Crystal & Symmetry & System & Theory & Remark & Result & measured \\
\hline
TaNbC2 & Cm & on the lattice of TaNbN2 & PW91 & - & density of states within about 0.4 eV of the Fermi energy 0.315 states/eV per atom & - \\
CrB$_4$ & #58 & - & GGA-PBE & - & density of states within about 0.2 eV of the Fermi energy 0.088 states/eV per atom & - \\
Rb$_3$Au$_3$Sb$_2$ & #166 & -1.5% [0001] uniaxial strain & GGA-PBE & - & mean strain normal to the load axis 0.633 % & - \\
corundum-type Mg4Ta2O9 & P-3c1 & - & GGA-PBEsol & - & a-axis lattice constant 5.159 Å; lattice constant c 14.01 Å; density 6.201 g/cm3; avg. NN distance r$_{NN}$ 1.968 Å & a = 5.163, c = 14.035 Å (single crystal, single-crystal X-ray diffraction) \\
MoAsBr & #160 & at a pressure of 0.5 GPa & PET-MAD-S 1.6+D3(BJ) (machine-learned potential) & - & atomic volume 20 A^3/atom & - \\
LiAgPtSn & F-43m & - & MACE-MPA-0 (machine-learned potential) & - & lowest ω$_{opt}$(Γ) (< 0 if imaginary) 111.8 1/cm & - \\
Hg4TeO7 & F-43m & - & AM05 & - & enthalpy of formation -0.4 eV atom⁻¹ & - \\
LuTaO$_4$ & #115 & - & r2SCAN meta-GGA & - & hole effective mass m$_h$* harmonically averaged over directions 1.447 m₀ & - \\
MgSnSb$_2$ & #160 & - & GGA-PBE & - & atomic volume 36 A^3/atom & - \\
LiGaAsCl & #24 & +2% biaxial strain parallel to (010), zero out-of-plane strain & GGA-PBE & doubtful & longest Ga–neighbour distance in the first coordination sphere 2.709 Å & - \\
HfSnC$_2$ & #8 & shear strain of +3% between the [010] and [001] directions & GGA-PBE & - & avg. NN distance r$_{NN}$ 2.183 Å; shortest Hf nearest-neighbour distance 2.175 Å; longest Hf–neighbour distance in the first coordination sphere 2.192 Å & - \\
Hf3InN4 & Pm-3m & - & MACE-MPA-0 (machine-learned potential) & - & polycrystalline longitudinal elastic wave velocity v$_l$ 5.733 km/s; v$_t$ (polycrystal) 2.915 km/s; θ$_D$ from elastic constants 425.5 K & - \\